{"formula": "Ca3Ta2O8", "sg": "R-3m", "xc": "DFT-HSE06", "calculated VBM–CBM gap [eV]": 5.7}
{"formula": "Pb3Sn2S4Se", "sg": "R3m", "case": "+1.6% biaxial strain in the (0001) plane, other dimensions held", "xc": "HISS", "calculated VBM–CBM gap [eV]": 0.7}
{"formula": "triclinic Na2HgBr2I2", "sg": "P1, #1", "xc": "GW (G0W0 from r2SCAN)", "calculated VBM–CBM gap [eV]": 4.7}
{"formula": "trigonal As3GaN4", "sg": "P3m1, #156", "xc": "DFT-r2SCAN", "calculated VBM–CBM gap [eV]": 0.0}
{"formula": "trigonal Mn2OSe", "sg": "P3m1, #156", "case": "pressurized to 1 GPa", "xc": "DFT-HSE06", "calculated VBM–CBM gap [eV]": 0.0}
{"formula": "tetragonal AlBAs2", "sg": "P-4m2, #115", "case": "biaxial ε∥ = +0.75%, (001) plane", "xc": "RS-DDH", "calculated VBM–CBM gap [eV]": 1.2}
{"formula": "trigonal LaInGa", "sg": "P3m1, #156", "xc": "DFT-r2SCAN", "calculated VBM–CBM gap [eV]": 0.0}
{"formula": "La2InSi", "sg": "P4/mmm", "case": "on the lattice of La2InGa", "xc": "v2-sregTM", "calculated VBM–CBM gap [eV]": 0.0}
{"formula": "orthorhombic ordered Ga0.75Al0.25As0.25P0.75", "sg": "Pmm2, #25", "xc": "HISS+SOC", "calculated VBM–CBM gap [eV]": 2.3}
{"formula": "tetragonal Ga2AlPAs2", "sg": "I-4m2, #119", "case": "biaxial ε∥ = -0.8%, (001) plane", "xc": "DFT-r2SCAN", "calculated VBM–CBM gap [eV]": 1.7}
{"formula": "monoclinic BaNb2O6 (barium metaniobate)", "sg": "C2/m, #12", "case": "-2.4% [001] uniaxial strain, lateral dimensions fixed", "xc": "rev-vdW-DF2", "calculated VBM–CBM gap [eV]": 3.4, "measured": "unstrained BaNb2O6 (C2221): band gap 3.84 eV (powder, diffuse reflectance)"}
{"formula": "monoclinic ordered CsAcSe0.5S1.5", "sg": "Pm, #6", "xc": "DFT-HSE06", "calculated VBM–CBM gap [eV]": 3.4}